First-principles data

Ba(VO)2(PO4)2 in P21/c | DFT-HSE06 | electronic permittivity 3.09 | refractive index 1.76 | birefringence 0.058 | reflectance below the gap 0.076 | electronic polarisability 19.2 Å³ per formula unit
RhSnTi in Cm | DFT-HSE06 | electronic permittivity 21.8 | refractive index 4.67 | birefringence 0.133 | reflectance below the gap 0.419 | electronic polarisability 11.6 Å³ per formula unit
In₃S₆Y in P2₁/m | DFT-HSE06 | electronic permittivity 7.21 | refractive index 2.69 | birefringence 0.111 | reflectance below the gap 0.209 | electronic polarisability 35.0 Å³ per formula unit
AgO₆SnTe in C2/c | r²SCAN and HSE06 | electronic permittivity 4.92 | ionic permittivity 5.72 | refractive index 2.22 | birefringence 0.276 | reflectance below the gap 0.143 | electronic polarisability 15.8 Å³ per formula unit
InS₂Tl in R3̄m | DFT-HSE06 | electronic permittivity 8.33 | refractive index 2.89 | birefringence 0.341 | reflectance below the gap 0.235 | electronic polarisability 16.4 Å³ per formula unit [lab value: InS2Tl (C2/c): electronic permittivity 6.55 (in the basal plane, 300 K, Wemple-DiDomenico fit to the visible and near-infrared index), refractive index 2.56 (in the basal plane, 300 K, Wemple-DiDomenico fit to the index from reflection and transmission)]
BeTe₂Zn in Cm | r²SCAN and r²SCAN+rVV10 | electronic permittivity 7.27 | ionic permittivity 1.85 | refractive index 2.70 | birefringence 0.043 | reflectance below the gap 0.211 | electronic polarisability 16.3 Å³ per formula unit
DyO₆SbSr₂ in P2₁/c | DFT-HSE06 | electronic permittivity 3.58 | refractive index 1.89 | birefringence 0.008 | reflectance below the gap 0.095 | electronic polarisability 15.5 Å³ per formula unit
As₂Ca₃P in P6̄2m | r²SCAN and r²SCAN+rVV10 | electronic permittivity 8.49 | ionic permittivity 4.14 | refractive index 2.91 | birefringence 1.080 | reflectance below the gap 0.239 | electronic polarisability 25.8 Å³ per formula unit
BaCaO2 in Pnma | DFT-r2SCAN | electronic permittivity 3.79 | ionic permittivity 13.4 | refractive index 1.95 | birefringence 0.037 | reflectance below the gap 0.103 | electronic polarisability 8.10 Å³ per formula unit
Sr3YIrO6 in R-3c | DFT-HSE06 | electronic permittivity 4.12 | refractive index 2.03 | birefringence 0.171 | reflectance below the gap 0.116 | electronic polarisability 19.2 Å³ per formula unit
X2-O₅SiY₂ | DFT-HSE06 | electronic permittivity 3.16 | refractive index 1.78 | birefringence 0.023 | reflectance below the gap 0.079 | electronic polarisability 10.7 Å³ per formula unit [lab value: electronic permittivity 3.12 (middle principal value, infrared generalized ellipsometry), refractive index 1.8 (at 420 nm, at emission peak wavelength)]
sulvanite Cu₃NbSe₄ | DFT-r2SCAN | electronic permittivity 6.94 | ionic permittivity 0.27 | refractive index 2.64 | birefringence 0.000 | reflectance below the gap 0.202 | electronic polarisability 28.8 Å³ per formula unit
AlSiO3(OH) in P21/c | DFT-r2SCAN | electronic permittivity 3.04 | ionic permittivity 6.49 | refractive index 1.74 | birefringence 0.024 | reflectance below the gap 0.073 | electronic polarisability 5.21 Å³ per formula unit [lab value: AlSiO3(OH) (pianlinite): refractive index 1.539 (at 589 nm, single value)]
AgInO₅Se in C2/c | DFT-HSE06 | electronic permittivity 3.44 | refractive index 1.85 | birefringence 0.074 | reflectance below the gap 0.090 | electronic polarisability 12.1 Å³ per formula unit
CuF₆Pt in P1̄ | DFT-HSE06 | electronic permittivity 2.94 | refractive index 1.71 | birefringence 0.046 | reflectance below the gap 0.069 | electronic polarisability 9.08 Å³ per formula unit
WOCl3 in P42/mnm | r²SCAN+U+rVV10 and PBEsol+U (remark: has imaginary modes) | electronic permittivity 4.41 | refractive index 2.10 | birefringence 0.340 | reflectance below the gap 0.126 | electronic polarisability 14.1 Å³ per formula unit | highest polar longitudinal frequency 828 cm-1
hexagonal O₃Pr₂ | DFT-r2SCAN | electronic permittivity 4.42 | ionic permittivity 16.4 | refractive index 2.10 | birefringence 0.034 | reflectance below the gap 0.126 | electronic polarisability 10.2 Å³ per formula unit
In₂Te₅ in C2/m | DFT-HSE06 | electronic permittivity 11.7 | refractive index 3.43 | birefringence 1.113 | reflectance below the gap 0.300 | electronic polarisability 45.3 Å³ per formula unit
GeO₄Pd in C2/m | r²SCAN and r²SCAN+rVV10 | electronic permittivity 5.92 | ionic permittivity 4.70 | refractive index 2.43 | birefringence 0.915 | reflectance below the gap 0.174 | electronic polarisability 9.81 Å³ per formula unit
gamma-Bi₂MoO₆ | DFT-r2SCAN | electronic permittivity 5.82 | ionic permittivity 34.4 | refractive index 2.41 | birefringence 0.096 | reflectance below the gap 0.171 | electronic polarisability 18.5 Å³ per formula unit
Ba₃PtSe₂ in Immm | r²SCAN and r²SCAN+rVV10 | electronic permittivity 6.01 | ionic permittivity 8.43 | refractive index 2.45 | birefringence 0.030 | reflectance below the gap 0.177 | electronic polarisability 31.1 Å³ per formula unit
Cu₃F₃MoO₃ in R3 | DFT-r2SCAN | electronic permittivity 9.33 | ionic permittivity 7.92 | refractive index 3.05 | birefringence 0.950 | reflectance below the gap 0.257 | electronic polarisability 21.0 Å³ per formula unit
Mg₃O₆Te in R3 | DFT-r2SCAN | electronic permittivity 3.23 | ionic permittivity 5.80 | refractive index 1.80 | birefringence 0.008 | reflectance below the gap 0.081 | electronic polarisability 10.8 Å³ per formula unit
S₂Te in C2 | DFT-HSE06 | electronic permittivity 7.91 | refractive index 2.81 | birefringence 0.869 | reflectance below the gap 0.226 | electronic polarisability 13.5 Å³ per formula unit
Br₄InK in Pnna | r²SCAN and r²SCAN+rVV10 | electronic permittivity 3.04 | ionic permittivity 2.46 | refractive index 1.74 | birefringence 0.015 | reflectance below the gap 0.074 | electronic polarisability 20.0 Å³ per formula unit
CaMo₂O₇ in P2₁ | DFT-r2SCAN | electronic permittivity 2.78 | ionic permittivity 3.01 | refractive index 1.67 | birefringence 0.101 | reflectance below the gap 0.062 | electronic polarisability 16.4 Å³ per formula unit
NaNdO₂ in I4₁/amd | DFT-r2SCAN | electronic permittivity 3.66 | ionic permittivity 15.1 | refractive index 1.91 | birefringence 0.015 | reflectance below the gap 0.098 | electronic polarisability 6.92 Å³ per formula unit
BaGaSb in P3m1 | r²SCAN and r²SCAN+rVV10 | electronic permittivity 20.2 | ionic permittivity 5.95 | refractive index 4.50 | birefringence 1.094 | reflectance below the gap 0.405 | electronic polarisability 19.7 Å³ per formula unit
O₄TiV in I4₁md | r²SCAN+U and HSE06 (remark: has imaginary modes) | electronic permittivity 6.84 | refractive index 2.61 | birefringence 0.034 | reflectance below the gap 0.200 | electronic polarisability 9.59 Å³ per formula unit | highest polar longitudinal frequency 868 cm-1
MnO₈P₂ in C2/c | r²SCAN+U and HSE06 | electronic permittivity 3.45 | ionic permittivity 3.75 | refractive index 1.86 | birefringence 0.215 | reflectance below the gap 0.090 | electronic polarisability 14.6 Å³ per formula unit
H₄LiN₂Rb in Pnma | r²SCAN and r²SCAN+rVV10 | electronic permittivity 2.77 | ionic permittivity 5.36 | refractive index 1.66 | birefringence 0.032 | reflectance below the gap 0.062 | electronic polarisability 7.26 Å³ per formula unit
Co₃O₈Zn₂ in P6₃mc | DFT-HSE06 | electronic permittivity 7.20 | refractive index 2.68 | birefringence 0.712 | reflectance below the gap 0.209 | electronic polarisability 20.5 Å³ per formula unit